DFT results

r²SCAN+rVV10 gives Y3TaO7 (space group C2221) a formation enthalpy of -3.77 eV per atom.
the study of adsorption in HSE06+D4 (starting from r²SCAN's structures) gives the (100) surface of AgPSe (space group Pnma) an E_ads(O) from HSE06+D4 of 0.65 eV, an E_ads(S) from HSE06+D4 of 0.34 eV and a HSE06-D4 adsorption energy of O relative to that of S of 0.315 eV.
the study of adsorption in HSE06+D4 (starting from r²SCAN's structures) gives the (001) surface of Hf4CN2 (space group C2/c) a HSE06-D4 adsorption energy of CO of -3.926 eV.
r2SCAN gives the (10-10) surface of GaTi4N3 (space group P63/mmc) a ΔE_ads of undissociated N2 at the r²SCAN level of -0.82 eV.
r2SCAN gives Gd12Nb3PO28 (space group C2/m) a calculated band gap Eg of 3.04 eV.
PBEsol gives LaSnO (space group P4/nmm) a V/N of 22.6 Å3/atom.
r2SCAN predicts that W2Ga (space group P-3m1) has a total magnetic moment per atom of 0.00 μ_B/atom.
r2SCAN gives a neutral missing C atom (VC) in HfTa3C4 (space group P2/c) (μ_C at the C-rich limit) a formation energy E_f of 0.70 eV.
r²SCANh predicts that Li2SrSnTe4 (space group I-42m) has a total magnetic moment per atom of 0.00 μ_B/atom.
Experiment gives BaTiO3 (Amm2) a volume of 12.87 Å³/atom (diffraction). r²SCAN+rVV10 predicts that orthorhombic barium metatitanate has a V/N of 12.8 Å3/atom.
r²SCAN+rVV10 predicts that Bi3InS6 (space group P21/m) has a formation enthalpy of -0.52 eV per atom.
r²SCAN+U gives GdMnO4 (space group I41/amd) a theoretical density of 5.66 g/cc and a formation energy with respect to competing phases of 106 meV atom⁻¹.
G₀W₀@r²SCAN, before the exciton gives LiMgGaF6 (space group P42nm) a one-shot GW bandgap before subtracting the exciton binding energy of 11.66 eV.
r2SCAN predicts that Ba4ZrO6 (space group R-3c) has a theoretical density of 6.05 g/cc, a formation energy with respect to competing phases of 53 meV atom⁻¹ and an E_coh of 5.91 eV per atom.
r2SCAN gives Er2GeS (space group I41/amd) a formation enthalpy of -1.71 eV per atom.
r2SCAN gives PdIn2 (space group Fm-3m) a shear elastic modulus of 27 GPa and a Young's modulus of elasticity of 73 GPa.